According to DFT-r2SCAN, the Cl(S) defect in rhombohedral Sc2InS [#166] (on 1 of 7 sublattice sites) has a DOS within ~0.4 eV of EF of 0.461 states/eV per atom.

At the DFT-HSE06 level, the Va(O) (q = 0) defect in cubic Sc3SnO [#221] (35-atom supercell, referenced to the pure elements) (remark: doubtful: it includes the strain energy of another functional's geometry) shows a formation enthalpy of 5.17 eV.

According to DFT-HSE06, the (11-20) surface of SrRu2O6 [P-31m] (5.2 Å film) has a theoretical lowest direct bandgap of 0.978 eV. As measured, bulk SrRu2O6 (P-31m) has a band gap of 0.4 eV (single crystal, 10 K, Ru L3 RIXS).

According to HISS, SrCuO4 [P-1] has a theoretical E_gap of 2.60 eV.

At the DFT-HSE06 level, orthorhombic IrPtSi4 [#70] shows a DOS within ~0.4 eV of EF of 0.173 states/eV per atom.

At the rMS-RPBEl level, rhombohedral CrIr2Pd(11-20) [#166] (13.4 Å thick film) shows a DOS within ~0.2 eV of EF of 1.001 states/eV per atom.

At the r²SCAN+SOC level, tetragonal TiMo2Ga2(100) [#127] (10.0 Å thick film) (remark: doubtful: it includes the strain energy of another functional's geometry) shows a surface formation energy of 2.76 J/m^2.

According to rMS-RPBEl, monoclinic Y2Cr2C3(010) [#12] (6.7 Å thick film) has a DOS within ~0.2 eV of EF of 0.580 states/eV per atom.